DFT results

According to r²SCAN+rVV10, InTe$_5$ (#8) has a bulk modulus of 42 GPa.
At the r²SCAN level, CrAlB (#63) shows a magnetic moment of 0.00 μB/atom.
According to phonons alone in PBEsol, with the spins held in order, at 300 K, Fe$_3$Ir$_5$ (#65) has a phonon-limited mean free path of electrons at 300 K of 2.3 nm and a phonon-limited resistivity at 300 K of 46.46 μΩ cm.
At the r²SCAN, from the optical spectrum level, CoRu$_6$Si (#123) shows a plasma energy of the free electrons of 4.34 eV.
At the r²SCAN level, the (105) facet of UCo$_2$Ge$_2$ (#139) shows a work function of 3.88 eV.
According to r²SCAN, the (10$\bar{1}$1) facet of Ti$_3$Al$_2$ (#166) has a surface energy of 2.02 J/m2.
According to r²SCAN, trigonal BaSi$_2$ has a bulk modulus of 55 GPa. In the lab, BaSi2 (Pnma) shows a bulk modulus of 27.94 GPa (powder, high-pressure X-ray diffraction).
According to strained cells' levels (r²SCAN, without spin-orbit coupling), RbK2Ag3As2 (R-3m) has a holes' deformation potential of 1.5 eV.
According to a calculation of effective masses (r²SCAN on HSE06's structure, without spin-orbit coupling), ordered Mg$_{0.75}$Zn$_{0.25}$S (#31) has a holes' distance to the next band at their edge of 0.08 eV.
According to HSE06+D3, TiSnTe4 (Cmc21) has a volume of 27.4 Å³/atom.
At the r²SCAN+rVV10 level, the (10$\bar{1}$) facet of PS$_2$ (#4) shows an ionization potential of 5.75 eV.
At the r²SCAN level, Zr$_2$TcIn (#123) shows a density of 8.22 g/cm³, an energy above competing phases of -9 meV/atom, a cohesive energy of 5.46 eV/atom and a states at Fermi level of 0.26 per eV per atom.